{"formula": "YGaCO", "sg": "R-3m", "xc": "MACE-MPA-0 (machine-learned potential)", "atomic volume [Å3/atom]": 13.7}
{"formula": "scheelite-type zirconium germanate", "case": "biaxially strained by +1.6% in the (100) plane", "xc": "DFT (r2SCAN)", "atomic volume [Å3/atom]": 10.7, "expt.": "unstrained ZrGeO4 (I41/a): volume = 10.41 Å³/atom (diffraction)"}
{"formula": "S5 Se1 Ta1 Ti2", "sg": "P3m1", "case": "under 3 GPa pressure", "xc": "rVV10", "atomic volume [Å3/atom]": 18.9}
{"formula": "Ga8P3As4Sb", "sg": "Pm", "xc": "PET-OMat-S+D3(BJ) (machine-learned potential)", "atomic volume [Å3/atom]": 22.5}
{"formula": "N1 W1 Zr1", "sg": "Imma", "xc": "DFT (PBEsol)", "atomic volume [Å3/atom]": 13.3}
{"formula": "ordered Cs₀.₅K₀.₅HS", "sg": "Pm", "case": "biaxially strained by -1% in the (100) plane", "xc": "DFT (PBEsol)", "atomic volume [Å3/atom]": 26.3}
{"formula": "Cu2 Mo1", "sg": "C2/c", "xc": "DFT (PBEsol)", "atomic volume [Å3/atom]": 12.8}
{"formula": "B1 In4 P5", "sg": "I-4m2", "xc": "DFT (r2SCAN)", "atomic volume [Å3/atom]": 22.6}
{"formula": "Cu2 In1 O4 Y1", "sg": "R-3m", "case": "(1+1) SL", "xc": "SG4", "atomic volume [Å3/atom]": 14.4}
{"formula": "Co3 Ru1 Zr2", "sg": "R-3m", "xc": "SCAN+rVV10", "remark": "doubtful: the cells may be in different spin or electronic states, so their differences needn't come from the stated change", "atomic volume [Å3/atom]": 13.9}
{"formula": "CCl2F2", "sg": "Fdd2", "xc": "r2SCAN+D3(BJ)-ATM", "atomic volume [Å3/atom]": 19.7}
{"formula": "Li2RaGeSe4", "sg": "I-42m", "case": "-1.6% biaxial strain in the (001) plane", "xc": "B3PW91", "atomic volume [Å3/atom]": 26.7}